Simulation summary

When YPd5Ga (P4/mmm, no. 123) is calculated with HSE06, the D(E) averaged from about 0.4 eV below to about 0.4 eV above EF is 0.238 states/eV per atom. When a (11-20)-oriented surface of TaAlN2 (P3m1, no. 156) (4.7 Å thick) is calculated with TASK, the electron affinity χ is 2.33 eV. When the point defect S_Se (site 2 of 4) in a sheet of Hf2ZrTiSe8 (1/16 substitution) is calculated with HSE06 (remark: doubtful: it includes the strain energy of another functional's geometry), the substitution energy is -0.27 eV. We ran HSE06 on the point defect v_Sc^{0} in CaScCu2Ge2 (P-3m1, no. 164) (24-atom supercell) and found that its D(E) averaged from about 0.4 eV below to about 0.4 eV above EF is 0.273 states/eV per atom. We ran r2SCAN+D3(BJ)-ATM on tin-site vanadium in Ag2HgSnS4 (Pmn21, no. 31) (1/4 substitution) (remark: doubtful: it includes the strain energy of another functional's geometry) and found that its substitution energy is -1.18 eV. We ran HSE06 on the point defect Re_Ga (site 2 of 2) in monoclinic digallium trisulfide (Cc, no. 9) (1/12 substitution) and found that its calculated largest gap near EF is 1.662 eV and its calculated energy separation between the highest filled and lowest empty states is 1.662 eV. Measurements on undoped Ga2S3 (monoclinic, Cc) find a band gap of 3.05 eV (single crystal, 300 K, thermoreflectance). We ran r²SCAN on the point defect Hf_Nb in NbRh4Al5 (P4/mmm, no. 123) (1/4 substitution) and found that its substitution energy is -0.28 eV. When Si substituting for Sb in NaBeSb (P63/mmc) (1 in 8) is calculated with HSEsol (remark: doubtful), the total magnetic moment per cell is 0.000 μ_B and the maximum spin magnetic moment on a single atom is 0.000 μ_B. When a (11-20)-oriented surface of Sc2CS (P63/mmc, no. 194) (5.1 Å thick) is calculated with rev-vdW-DF2 (remark: doubtful: it includes the strain energy of another functional's geometry), the surface energy per unit area is 2.05 J/m2. We ran r²SCAN on a (110)-oriented surface of zinc polonide (F-43m, no. 216) (20.0 Å thick) and found that its electron affinity χ is 4.16 eV. We ran PBEsol on a (100)-oriented surface of SrCu2SiS4 (I-42m, no. 121) (9.2 Å thick) and found that its surface energy per unit area is 0.43 J/m2. When a (11-20)-oriented surface of Mg5Zn (P-6m2, no. 187) (9.4 Å thick) is calculated with HSE06 (remark: doubtful: it includes the strain energy of another functional's geometry), the surface energy per unit area is 0.73 J/m2. We ran PET-OMat-S (machine-learned potential) on Ti2TaSn (P4/mmm) and found that its K0 is 127 GPa. When a (110)-oriented surface of K2NiO2 (I4/mmm, no. 139) (5.5 Å thick) is calculated with HSE06, the electron affinity χ is 1.11 eV. When the point defect H_i^{0} in GaAl5Sb6 (R3, no. 146) (48-atom supercell, referenced to the pure elements) is calculated with r2SCAN+D3(BJ)+SOC (remark: doubtful: it includes the strain energy of another functional's geometry), the ΔEf is 1.36 eV. When Zr2Ni2Au (P4/mbm) is calculated with vdW-DF-cx, the D(E) averaged from about 0.2 eV below to about 0.2 eV above EF is 0.651 states/eV per atom. We ran r²SCAN on ZrCo2Al (Pm-3m, no. 221) and found that its ΔHf is -0.39 eV/atom. When a (11-20)-oriented surface of MgZn2P2 (P-3m1, no. 164) (3.9 Å thick) is calculated with WC, the electron affinity χ is 3.65 eV. When a (001)-oriented surface of PoSe3 (Im-3m, no. 229) (8.8 Å thick) is calculated with SCAN+rVV10, the calculated bandgap is 0.00 eV. When a neutral Nb-on-Mo antisite in Nb2VMo (Fm-3m) (32-atom cell) is calculated with HSE06, the D(E) averaged from about 0.4 eV below to about 0.4 eV above EF is 1.042 states/eV per atom. When a neutral Ni vacancy (next to 1 Pt and 7 Si) in PtNi3Si5 (P3m1) (36-atom cell) is calculated with r²SCAN, the D(E) averaged from about 0.4 eV below to about 0.4 eV above EF is 0.293 states/eV per atom. We ran PBEsol on Mn3Cr7FeSi5 (R3m, no. 160) (remark: doubtful) and found that its total magnetic moment per atom is 0.13 μB/atom. When a (100)-oriented surface of SrMgPtGa2 (Imm2, no. 44) (6.5 Å thick) is calculated with PBEsol, the surface energy per unit area is 1.01 J/m2. We ran rVV10 on PtTeS4 (P-1, no. 2) and found that its VRH shear modulus G is 17.20 GPa, its VRH Young's modulus is 45.03 GPa and its Poisson's ratio (Hill) is 0.309. We ran r2SCAN+D3(BJ) on a freestanding sheet of diantimony trisulfide (P-1, no. 2) (layer count 1) and found that its average nearest-neighbor distance ⟨dNN⟩ is 2.451 Å, its geometric thickness (center to center of the outermost atoms) is 2.657 Å, its unit cell dimension a is 6.261 Å and its length of lattice vector b is 8.893 Å. When the (110) surface of Sr2Sn3O8 (C2/m) (5.6 Å film) is calculated with r2SCAN+D3(BJ)-ATM (remark: doubtful: it includes the strain energy of another functional's geometry), the surface energy per unit area is 1.20 J/m2. When a (001)-oriented surface of K2TiBr4I2 (C2/m, no. 12) (6.2 Å thick) is calculated with MS0, the electron affinity χ is 4.45 eV. We ran r2SCAN+SOC on the point defect La_Nb in D022 niobium trialuminide (I4/mmm, no. 139) (1/9 substitution) and found that its D(E) averaged from about 0.4 eV below to about 0.4 eV above EF is 0.215 states/eV per atom. When the point defect v_Ti^{0} in TiNb2N3 (P-6m2, no. 187) (48-atom supercell) is calculated with r²SCAN, the D(E) averaged from about 0.4 eV below to about 0.4 eV above EF is 0.315 states/eV per atom. We ran r2SCAN+D3(BJ) on titanium tritelluride (P21/m, no. 11) and found that its unit cell dimension a is 5.863 Å, its length of lattice vector b is 3.748 Å, its c-axis length is 9.977 Å, its crystal density is 6.597 g/cm3, its average nearest-neighbor distance ⟨dNN⟩ is 2.804 Å and its mean bond length at the Ti site for 8-fold coordination is 2.911 Å. We ran HSE06 on Sc substituting for Ta (3-fold site) in Ta3AlC2 (P63/mmc) (1 in 24) (remark: doubtful) and found that its substitution energy is -0.04 eV. We ran PBEsol on the point defect v_Ge^{0} in TaWGe2Si2 (P4/mmm, no. 123) (24-atom supercell, referenced to the pure elements) and found that its ΔEf is 2.80 eV.